* ZrTi3O8 (P2/m), +1.5% biaxial strain in the (100) plane: PBEsol harmonic mean of the directional hole effective masses 2.131 m0
* trigonal PbSiCSn (P3m1): PET-OMat-S (machine-learned potential) lowest zone-center optical phonon frequency (negative if imaginary) -26.78 cm⁻¹
* rhombohedral SnPbGe₂ (R3m): PET-OMAD-S (machine-learned potential) bulk modulus K 44 GPa
* tetragonal NaLiAsPN₄ (I-4), uniaxial [001] strain of -1.5%: LAK computed Eg 4.89 eV
* trigonal MnZnOS (P3m1): PBE bulk modulus K 84 GPa
* trigonal Hf₂TaSe₆ (P-3m1): PET-OMat-S (machine-learned potential) (remark: doubtful: it includes the strain energy of another functional's geometry) ΔHf -1.12 eV atom⁻¹
* rhombohedral Ti₄CN₃ (R-3m), under biaxial strain of -3% in the (0001) plane: PBE volume 9.3 Å³ per atom
* HfVCSi (R3m), at 20 GPa: PBEsol (remark: doubtful: the average over energy may be far from the value at the Fermi level itself, and can even change the other way) density of states N(E) averaged over approximately EF ± 0.2 eV 0.671 states/eV per atom
* orthorhombic MnFeP (Pnma): PBE volume 11.2 Å³ per atom
* orthorhombic MoRe (Cmm2): PET-OMAD-S (machine-learned potential) volume 15.0 Å³ per atom
* monoclinic Pd₂HgAg (C2/m): PBEsol volume 16.3 Å³ per atom
* tetragonal NiFe (P4/nmm): WC density of states N(E) averaged over approximately EF ± 0.2 eV 0.917 states/eV per atom, mean Fermi speed 3.035 10⁵ m/s, spin polarization near the Fermi level -38.19 %, highest spin moment of any atom 2.529 μB [experiment: Fe0.5Ni0.5 (alloy, Fm-3m): ordered moment = 2.54 μB (single crystal, for Fe, 300 K, disordered, neutron scattering)]
* WMo3S8 (P-6m2), -1% biaxial strain in the (0001) plane: HSE06@PBE computed smallest direct gap 2.293 eV
* C (Fd-3m): HSE06 computed Eg 5.32 eV [experiment: band gap = 5.4 eV (diamond, 298 K)]
* cubic HfOS (F-43m): CHGNet 0.3.0 (machine-learned potential) volume 15.8 Å³ per atom
* CaAg (Cmcm): r2SCAN (remark: doubtful) mean Fermi speed 5.526 10⁵ m/s
* orthorhombic HfZrNb₃CN₄ (Imm2), under biaxial strain of -2% in the (001) plane: LDA computed Eg 0.00 eV
* rhombohedral Bi₈Te₉ (R-3m): PBEsol+D3(BJ) (remark: doubtful: it includes the strain energy of another functional's geometry) ΔHf -0.16 eV atom⁻¹ [experiment: formation enthalpy = -286.9 kJ/mol (powder, 298 K, EMF of concentration cells)]
* defect chalcopyrite HgGa₂Se₄, uniaxial [001] strain of +1.5%: PBE harmonic mean of the directional hole effective masses 0.235 m0
* 21R-SiC (R3m), under biaxial strain of +3.6% in the (0001) plane: PBE unit-cell parameter a 3.207 Å, unit-cell parameter c 52.81 Å, volumetric mass density 2.974 g cm⁻³, average nearest-neighbour interatomic distance 1.904 Å, d_min(Si–first shell) 1.902 Å, longest Si–X distance (X = first-shell neighbor) 1.951 Å [experiment: unstrained SiC (21R, R3m): a = 3.073, c = 52.78 Å; unstrained SiC (moissanite (hexagonal), P63mc): density = 3.2 g/cm³]
* rhombohedral La₅AlO₉ (R3): SevenNet-l3i5+D3(BJ) (machine-learned potential) ΔHf -3.41 eV atom⁻¹
* trigonal Zr₂CrCN₂ (P-3m1): PET-OMat-S (machine-learned potential) G_Hill 154.2 GPa, E_Hill 381.6 GPa, single-crystal elastic constant C11 461.4 GPa, single-crystal elastic constant C12 148.7 GPa, single-crystal elastic constant C13 140.9 GPa, single-crystal elastic constant C33 402.7 GPa
* monoclinic Au₅Ag (P2/m), under biaxial strain of +1.2% in the (001) plane: PBE longest Ag–X distance (X = first-shell neighbor) 2.995 Å, strain perpendicular to the (001) plane -1.392 %
* ScBi2FeO6 (C2/m): PBEsol ΔHf -1.71 eV atom⁻¹
* hexagonal NbMoN₂ (P-6m2), under biaxial strain of +1% in the (0001) plane: PBEsol volume 10.3 Å³ per atom
* CuFeCr4S8 (F-43m): vdW-DF-cx (remark: not the ground state) computed Eg 0.00 eV
* monoclinic ordered Zr₀.₂₅Ti₀.₇₅N (C2/m): PBE volume 10.3 Å³ per atom
* SiGe (R3m), +0.5% biaxial strain in the (0001) plane: GW (G0W0@PBE) computed smallest direct gap 0.881 eV
* rhombohedral ordered Ge₀.₅Si₀.₅C (R3m): PET-OMat-S (machine-learned potential) ΔHf 0.07 eV atom⁻¹
* trigonal ordered In₀.₅Ga₀.₅Sb (P3m1), uniaxial [11-20] strain of -3.6%: PBEsol volume 30.8 Å³ per atom
* orthorhombic Hf₂ZrO₆ (Immm): HSE06@PBE computed Eg 5.49 eV
* tetragonal SrZrB₄C₄ (P4/m): PET-OMAD-S (machine-learned potential) volume 10.0 Å³ per atom